As measured, Li2Te (Fm-3m) has a volume of 22.93 Å³/atom (diffraction). Within DFT-PBE, antifluorite dilithium telluride is found to have a mean atomic volume of 23.1 Å^3/atom.

Measurements on unstrained Si (Fd-3m) find a volume of 20.02 Å³/atom (diffraction). Within r2SCAN+D3(BJ), Si in Pm-3m (+2% biaxial strain in the (111) plane) is found to have a mean atomic volume of 16.0 Å^3/atom.

Measurements on Al2O3 (R-3c) at ambient pressure find a volume of 8.47 Å³/atom (diffraction). corundum (aluminum(III) oxide) (at 7.5 GPa) was studied in PET-OMAD-S (machine-learned potential), where its mean atomic volume equals 8.3 Å^3/atom.

ZnSnSSe in Amm2 (at 6 GPa) was studied in vdW-DF, where its mean atomic volume equals 22.3 Å^3/atom.

Within DFT (LDA), MoTaW2 in P4/mmm is found to have a mean atomic volume of 15.7 Å^3/atom.

ordered Ge0.25Si0.75O2 in C2/m (+1% biaxial strain in the (010) plane) was studied in rigid-ion Morse (force field), where its mean atomic volume equals 8.7 Å^3/atom.

Within DFT-PBEsol, K2AuGaH6 in Fm-3m (at 3 GPa) is found to have a mean atomic volume of 11.1 Å^3/atom.

CuGaW2O8 in P2 (-2.4% uniaxial strain along [001]) was studied in PET-MAD-S 1.6 (machine-learned potential), where its mean atomic volume equals 10.6 Å^3/atom.